compound, space group, case, method, remark, maximum zone-center phonon frequency (no LO-TO splitting) [1/cm], observed
rutile GeO₂, -, +1.8% shear deformation between [001] and [100], PBEsol, without LO-TO splitting, 817, "unstrained GeO2 (rutile-type, P42/mnm): highest zone-centre phonon 873 cm⁻¹ (300 K, micro-Raman spectroscopy)"
hcp Co, P63/mmc, "+2% uniaxial strain along [1-100], other dimensions held", r²SCAN, doubtful: the result may have an error that comes from the set-up or the analysis; without LO-TO splitting, 127, -
Ag₄Au, Immm, -, PBEsol, without LO-TO splitting, 166, -
NiRuSc₂, P4/mmm, -, HSE06, without LO-TO splitting, 321, -